Computed values

HSE12s run on Cu2ScYO2Se2 in #99 finished: calculated E_gap = 2.4 eV
HSE06 run on Rh4TiHf3Si4 in #2 finished: electronic density of states near the Fermi level (within about 0.4 eV) = 0.491 states/eV per atom
HSE06 run on Sc4ZrAg5 in P4/mmm finished: atomic volume = 20 Å³ per atom
GGA-PBEsol run on PbCaBa in #62, -1% biaxial strain in the (100) plane finished: E_strained − E_unstrained = 1.466 meV/atom, mean biaxial stress (tension positive) = -0.568 GPa
evGW0@PBEsol run on YKCs2Br6 in #225, +1.2% biaxial strain in the (001) plane finished: calculated E_gap = 6.8 eV
GGA-PBEsol run on CdSiAsP in I212121 finished: calculated E_gap = 1.1 eV
HSE06 run on GaCo2Ir2Mn2Si in #115, -0.75% biaxial strain in the (001) plane finished: electronic density of states near the Fermi level (within about 0.2 eV) = 0.285 states/eV per atom, spin polarization near EF = -2.68 %, maximum local spin moment = 3.879 μ_B, E_strained − E_unstrained = 1.050 meV/atom, mean biaxial stress (tension positive) = -1.703 GPa
r²SCAN run on NpBi in Fm-3m finished: magnetic moment = 2.0 μB/atom
MACE-MPA-0+D3(BJ) (machine-learned potential) run on Ta3LuO9 in #62 finished: E_form = -3.2 eV per atom
PET-OMat-S (machine-learned potential) run on β-NbBiO4, -0.5% biaxial strain in the (010) plane finished: atomic volume = 14 Å³ per atom; vs measured: unstrained NbBiO4 (P-1): volume 13.55 Å³/atom (diffraction)
LDA run on W3MoSe6Te2 in Pmm2 finished: calculated Eg^dir = 0.869 eV
revM06 run on Cd2Mg2TeSe3 in #6 (remark: doubtful: it includes the strain energy of another functional's geometry) finished: energy relative to the ordered C2 structure = 2.122 meV/atom
HSE06 run on Ni3Ta4 in #191 finished: E_form = -0.1 eV per atom
HSE06 run on Ni2CoMo2Si4 in #156 finished: calculated E_gap = 0.0 eV
OFR2 run on Pt2In in P63/mmc finished: atomic volume = 17 Å³ per atom
LDA (VWN) run on Ni2FeMn3 in #123 finished: electronic density of states near the Fermi level (within about 0.2 eV) = 1.121 states/eV per atom, spin polarization near EF = 7.47 %, maximum local spin moment = 3.210 μ_B
LDA run on SrHOBr in P63mc finished: mh* (harmonic average over directions) = 1.243 m_e
PET-OMat-S+D3(BJ) (machine-learned potential) run on In2Ga2S5Se in C2 finished: bulk modulus B = 79 GPa
GGA-PBEsol run on Al2CuCoRu2Ti2 in #82 finished: electronic density of states near the Fermi level (within about 0.4 eV) = 0.462 states/eV per atom, total energy minus that of the P-4m2 configuration in which 100% of pairs are unlike = -17.29 meV/atom
GGA-PBEsol run on SrAsH in #160, +1.5% biaxial strain in the (0001) plane finished: calculated Eg^dir = 1.514 eV
rVV10 run on C16H24I4CuN2 in C2 (remark: doubtful: the gap is so narrow that the bands may be inverted) finished: mh* (harmonic average over directions) = 3.871 m_e
LDA run on VS2 in Pa-3 (remark: doubtful: this method may have relaxed the cell to another structure than the given one) finished: magnetic moment = 0.4 μB/atom
HSE06 run on Nb5Ge3 in #140, +1% biaxial strain in the (100) plane finished: atomic volume = 17 Å³ per atom
SevenNet-l3i5+D3(BJ) (machine-learned potential) run on C14H20AgF12N2O2 in #13 (remark: without LO-TO splitting) finished: ω_max(Γ) = 3414 1/cm
PET-OMAD-S (machine-learned potential) run on Cu3CdTi8 in #12, -1.2% uniaxial strain along [001] finished: atomic volume = 16 Å³ per atom
rVV10 run on C12H14MnN4O14 in P-1 finished: lowest zone-center optical phonon frequency (negative if imaginary) = 53.61 1/cm
MACE-MPA-0+D3(BJ) (machine-learned potential) run on InZnLiSe3 in #8 finished: atomic volume = 25 Å³ per atom
MACE-MPA-0 (machine-learned potential) run on InB2 in P6/mmm (remark: doubtful: it relaxed to a cell whose proportions differ from the given one's by over 8%) finished: elastic stiffness coefficient c11 = 219.9 GPa, elastic stiffness coefficient c12 = 89.83 GPa, elastic stiffness coefficient c13 = 37.65 GPa, elastic stiffness coefficient c33 = 67.84 GPa, elastic stiffness coefficient c44 = -10.86 GPa
mBEEF run on NiPdPt2Sc4 in #166, at 8 GPa finished: electronic density of states near the Fermi level (within about 0.2 eV) = 0.579 states/eV per atom
GGA-PBEsol run on Ca6AlSnO2 in Fm-3m, -1.5% biaxial strain in the (001) plane finished: electronic density of states near the Fermi level (within about 0.2 eV) = 0.567 states/eV per atom, E_strained − E_unstrained = 3.070 meV/atom, mean biaxial stress (tension positive) = -1.488 GPa
TASK run on ZnLiNaO2 in #156, -3.6% uniaxial strain along [0001] finished: calculated Eg^dir = 3.441 eV
MACE-MPA-0 (machine-learned potential) run on FeTi7N2 in #225 (remark: not the ground state; without LO-TO splitting) finished: ω_max(Γ) = 575 1/cm